First-principles data

crystal & symmetry & case & method & remark & mean atomic volume [Å^3/atom] & experiment \\
\hline
Sn$_{5}$C$_{4}$Ge & #156 & - & PET-OMAD-S (machine-learned potential) & doubtful: it relaxed to a cell whose proportions differ from the given one's by over 8% & 17.9 & - \\
HfGe$_{2}$TiO$_{8}$ & #12 & -1% isotropic strain within the (010) plane & DFT-PBEsol & - & 10.4 & - \\
rutile SnO$_{2}$ & #136 & - & DFT-PBEsol & - & 12.3 & volume 11.91 Å³/atom (diffraction) \\
Ga$_{3}$AsSb$_{2}$ & #119 & - & LAK & - & 28.4 & - \\
In$_{6}$PAs$_{3}$Sb$_{2}$ & #8 & - & PET-OMAD-S (machine-learned potential) & - & 24.4 & - \\
LiCdBi & F-43m & - & vdW-DF-cx & - & 26.4 & - \\
SrCaTi2O6 & I4mm & - & DFT-PBEsol & - & 11.7 & - \\
ZrTiO$_{4}$ & #123 & - & DFT-PBEsol & - & 10.0 & - \\
TaNbO$_{5}$ & #10 & -0.75% isotropic strain within the (001) plane & PET-MAD-S 1.6 (machine-learned potential) & - & 13.7 & - \\
Sr$_{2}$SnPbO$_{6}$ & #25 & - & DFT-PBEsol & - & 14.4 & - \\
monoclinic AlNbO$_{4}$ & - & -3% isotropic strain within the (001) plane & r²SCAN+rVV10 & - & 11.2 & - \\
VN & #194 & +1.5% isotropic strain within the (0001) plane & GFN1-xTB (tight binding) & - & 8.0 & unstrained VN (Fm-3m): volume 8.79 Å³/atom (diffraction) \\
NbSi$_{2}$CGe$_{2}$ & #156 & - & DFT-PBEsol & - & 15.4 & - \\
sphalerite-type CdSe & - & - & rVV10 & - & 30.1 & CdSe (P63mc): volume 28.05 Å³/atom (diffraction) \\
α-cristobalite SiO$_{2}$ & - & - & DFT (LDA) & - & 14.1 & volume 14.27 Å³/atom (296 K, diffraction) \\
BaFe$_{2}$HfO$_{6}$ & #146 & -2% isotropic strain within the (10$\bar{1}$0) plane & SevenNet-l3i5 (machine-learned potential) & - & 12.6 & - \\
Zr$_{3}$N$_{2}$O$_{3}$ & #36 & - & DFT-PBE & - & 14.6 & - \\
zinc-blende SiC & - & +3% isotropic strain within the (111) plane & DFT-PBEsol & - & 10.9 & unstrained SiC (F-43m): volume 10.35 Å³/atom (diffraction) \\
W$_{4}$GaS$_{8}$ & #216 & +0.75% isotropic strain within the (001) plane & GFN1-xTB (tight binding) & - & 18.0 & - \\
ZrHf$_{3}$Si$_{2}$Ge$_{2}$ & #6 & - & DFT-r2SCAN & - & 17.6 & - \\
GaSiGe$_{2}$ & #2 & - & DFT (LDA) & - & 17.1 & - \\
InAuS & #67 & - & SevenNet-0 (machine-learned potential) & - & 30.2 & - \\
KCoO$_{2}$ & #82 & - & DFT-PBE & - & 15.1 & KCoO2 (P4/nmm): volume 14.36 Å³/atom (diffraction) \\
MoReS3Se & P3m1 & +1.5% biaxial strain in the (0001) plane & PBE+D3(BJ) & - & 17.8 & - \\
Na$_{3}$Ag$_{3}$NiO$_{4}$ & #186 & - & PBE+U & - & 16.5 & - \\
ScGaGeSiO$_{7}$ & #1 & - & MACE-MPA-0 (machine-learned potential) & - & 11.7 & - \\
Sn$_{2}$GeSi$_{3}$N$_{8}$ & #6 & +0.5% isotropic strain within the (001) plane & DFT-PBEsol & - & 12.7 & - \\
Ba$_{3}$LaTaAl$_{3}$O$_{12}$ & #38 & - & MACE-MPA-0 (machine-learned potential) & - & 12.6 & - \\
thortveitite-type In$_{2}$Ge$_{2}$O$_{7}$ & #12 & - & PET-OMat-S (machine-learned potential) & - & 13.5 & volume 12.54 Å³/atom (diffraction) \\
tetragonal PdO & #131 & - & DFT-PBEsol & - & 12.3 & volume 12.23 Å³/atom (diffraction) \\
Bi$_{3}$MnNbO$_{9}$ & #4 & - & PBE+U & - & 13.5 & - \\
Ga$_{4}$SeS$_{3}$ & #156 & +1.2% isotropic strain within the (0001) plane & PET-OMAD-S+D3(BJ) (machine-learned potential) & - & 21.3 & - \\